Simulation summary

Q: What does r²SCAN+D3(BJ) give for In2S2BrI [Cm]?
A: The cell volume per atom is 30.5 Å³/atom.

Task: estimate the CHGNet 0.3.0 (machine-learned potential) result for rhombohedral Mo$_{2}$NbTiO$_{6}$ [R3] (remark: doubtful: it relaxed to a cell whose proportions differ from the given one's by over 8%; without LO-TO splitting).
Answer: highest-frequency Γ mode without LO–TO splitting 569 cm⁻¹

Q: What does HSE03 give for tetragonal NiPt$_{2}$Fe [P4/mmm] (under biaxial strain of -0.5% in the (001) plane)?
A: The net spin moment is 1.41 μB per atom.

Task: estimate the MACE-MPA-0 (machine-learned potential) result for VPt2 [Cmcm].
Answer: cell volume per atom 14.8 Å³/atom
When VPt2 (Immm) is measured, the volume is 14.39 Å³/atom (diffraction).

Q: What does r²SCAN+SOC give for Co2TaSi2 [I4/mmm]?
A: The cell volume per atom is 12.4 Å³/atom.

Q: What does vdW-DF3-opt2 give for LiSbS [P21/m]?
A: The bulk modulus B is 31 GPa.

Q: What does HSE give for rhombohedral ordered Cd$_{0.4}$Zn$_{0.6}$S$_{0.4}$Se$_{0.6}$ [R3m] (+2% (11$\bar{2}$0) biaxial strain, out-of-plane dimension fixed)?
A: The theoretical band-gap energy is 1.57 eV.

Q: What does HSE give for cubic PbZr$_{3}$Ba$_{4}$O$_{12}$ [Im$\bar{3}$m] (uniaxially strained by +1.6% along [111])?
A: The unit-cell edge length a is 8.438 Å, the ρ is 6.759 g/cm3, the mean nearest-neighbour distance is 2.265 Å, the shortest Ba nearest-neighbour distance is 2.961 Å, the maximum distance from Ba to its first-shell neighbors is 3.008 Å and the average Poisson strain is -0.422 %.

Q: What does r²SCAN+rVV10 give for rhombohedral TiPbSc$_{2}$O$_{6}$ [R3] (under biaxial strain of +3.6% in the (0001) plane)?
A: The cell volume per atom is 12.8 Å³/atom.

Q: What does GGA-PBEsol give for trigonal Ti$_{2}$Zr$_{3}$HfN$_{6}$ [P$\bar{3}$m1]?
A: The cell volume per atom is 10.9 Å³/atom.

Task: estimate the HSE result for rhombohedral LaCsTeSe [R3m].
Answer: theoretical band-gap energy 2.46 eV

Task: estimate the PBEsol0 result for monoclinic Cu$_{2}$CdGeTeSe$_{3}$ [Cm].
Answer: theoretical band-gap energy 1.30 eV

Task: estimate the MACE-MPA-0 (machine-learned potential) result for orthorhombic Ta$_{2}$AlScO$_{8}$ [Imm2].
Answer: cell volume per atom 11.4 Å³/atom

Task: estimate the r²SCAN result for tetragonal Mg$_{4}$RbAs$_{3}$ [P4/mmm].
Answer: cell volume per atom 26.1 Å³/atom

Q: What does LDA give for ferroelectric lithium metatantalate [R3c]?
A: The theoretical band-gap energy is 3.77 eV.
Experiment gives LiTaO3 (R3c) a band gap of 4.8 eV (powder, UV-vis diffuse reflectance).

Task: estimate the LDA result for ScCu2Al [Fm-3m].
Answer: cell volume per atom 13.9 Å³/atom

Task: estimate the PET-OMat-S (machine-learned potential) result for cubic Co$_{3}$VSe$_{4}$ [P$\bar{4}$3m].
Answer: cell volume per atom 19.8 Å³/atom

Task: estimate the HSE06+BSE result for LuAlSi2O7 [C2] (remark: doubtful).
Answer: electron–hole binding energy of the lowest direct excitonic state 1.460 eV and n$_{BSE}$(589 nm) 1.849

Q: What does GGA-PBEsol give for NiAs-type baria [P6$_{3}$/mmc]?
A: The cell volume per atom is 19.9 Å³/atom.

Task: estimate the WC result for monoclinic AlGaInBSb$_{4}$ [Pm].
Answer: theoretical band-gap energy 0.00 eV

Task: estimate the MACE-MPA-0 (machine-learned potential) result for GdIr3Pt2 [P6/mmm].
Answer: elastic modulus C$_{44}$ 82.50 GPa, Hill-averaged Poisson ratio 0.325, polycrystalline P-wave velocity 4.340 km/s, speed of sound (shear waves, polycrystal) 2.209 km/s and Θ$_{D}$ (elastic) 281.7 K

Q: What does DD-RSH-CAM give for monoclinic diindium trioxide [C2/m]?
A: The theoretical lowest direct band-gap energy E$_{dir}$ is 3.657 eV.
Experimentally, In2O3 (Ia-3) has a band gap of 2.6 eV.

Q: What does HSE give for tetragonal Zn$_{6}$CuFe [P4/mmm] (remark: not the ground state)?
A: The cell volume per atom is 13.9 Å³/atom.

Task: estimate the GGA-PBEsol result for cubic WMgSrBaO$_{6}$ [F$\bar{4}$3m] (at 5 GPa).
Answer: frequency of the lowest Γ-point optical mode (negative values denote imaginary frequencies) -68.82 cm⁻¹

Q: What does Stillinger-Weber (force field) give for ZnHg2SeTe2 [P3m1] (remark: without LO-TO splitting)?
A: The highest-frequency Γ mode without LO–TO splitting is 268 cm⁻¹.

Q: What does MS0 give for trigonal Cu$_{3}$KSSe [P3m1]?
A: The formation energy is -0.48 eV atom⁻¹.

Q: What does GGA-PBEsol give for orthorhombic TiKF$_{5}$ [Immm]?
A: The cell volume per atom is 18.0 Å³/atom.

Q: What does r²SCAN give for tetragonal Cu$_{3}$Ti [I4/mmm] (same cell size and shape as TiAl$_{3}$)?
A: The net spin moment is 0.22 μB per atom.

Q: What does RPA@r²SCAN give for tetragonal Ni$_{2}$CuW [I$\bar{4}$m2]?
A: The formation energy is 0.17 eV atom⁻¹.

Task: estimate the LDA result for Zr3SiC [Pm-3m].
Answer: cell volume per atom 16.9 Å³/atom

Task: estimate the r²SCAN result for cubic Ag$_{3}$SbO$_{4}$ [P$\bar{4}$3n].
Answer: cell volume per atom 15.4 Å³/atom

Q: What does WC give for In2Ga4PSb5 [P3m1]?
A: The formation energy is -0.10 eV atom⁻¹.